First-principles data

With r²SCAN0, we obtain for Ba2In2Se5 (Pbca) a computed minimum direct band gap of 3.37 eV.
With LC-ωPBE, we obtain for Cl1 F6 Na3 Sn2 (R3̄c) (at the r²SCAN equilibrium geometry) a computed minimum direct band gap of 9.43 eV.
In the lab, Y2S3 (P21/m) shows a band gap of 2.58 eV (monoclinic). With evGW0, we obtain for delta-Y2S3 (P21/m) (on the r2SCAN structure) a computed minimum direct band gap of 3.08 eV.
With TASK, we obtain for Cu1 Ga3 K2 Se6 (C2/c) (geometry from r2SCAN plus rVV10 nonlocal correlation) a computed minimum direct band gap of 2.33 eV.
Experiment gives YMnO3 (P63cm) an optical gap of 1.35 eV (powder, absorption edge). Calculations on h-YMnO₃ (P6₃cm) with rev-vdW-DF2 yield a computed minimum direct band gap of 0.56 eV.
With HISS, we obtain for Bi1 Cd1 Cl1 O2 (P2₁/m) (geometry from r2SCAN plus rVV10 nonlocal correlation) a computed minimum direct band gap of 4.84 eV.
Measurements on PbHfO3 (Pbam) find a band gap of 3.4 eV (perovskite, optical measurement). Calculations on PbHfO3 (Pbam) with HSE06, corrected for spin-orbit coupling yield a computed minimum direct band gap of 3.61 eV.
Experimentally, GaF3 (R-3c) has a band gap of 9.8 eV. Calculations on GaF3 (R-3c) (on the r2SCAN structure) with G0W0@r²SCAN yield a computed minimum direct band gap of 10.23 eV.
Calculations on orthorhombic CaZrO3 (Pnma) with GGA-PBE yield a computed minimum direct band gap of 4.00 eV.
With HSE, we obtain for OsO2 (P42/mnm) a computed minimum direct band gap of 0.50 eV.
Experiment gives MoSe2 (P63/mmc) a smallest direct gap of 1.57 eV (300 K, A exciton transition energy, exciton binding not added). Calculations on 2H-MoSe₂ with HSE yield a computed minimum direct band gap of 1.94 eV.
Calculations on Sn2Ta2O7 (Fd-3m) with GGA-PBEsol yield a computed minimum direct band gap of 1.61 eV.
Calculations on α-K₂Hg₃Sn₂S₈ (geometry from r2SCAN plus rVV10 nonlocal correlation) with G0W0@r²SCAN yield a computed minimum direct band gap of 3.22 eV.
With HSE, we obtain for SrMgSnSe4 (Fdd2) (on the r2SCAN+rVV10 structure) a computed minimum direct band gap of 2.85 eV.
As measured, Cu2 Rb1 S4 V1 (Ama2) has a band gap of 1.45 eV (optical measurement). With G0W0@PBE, we obtain for Cu2 Rb1 S4 V1 (Ama2) (at the r²SCAN equilibrium geometry) a computed minimum direct band gap of 2.17 eV.
Experiment gives PbTe (Fm-3m) a smallest direct gap of 0.32 eV (rocksalt, 300 K). With HSEsol, we obtain for rocksalt PbTe a computed minimum direct band gap of 1.03 eV.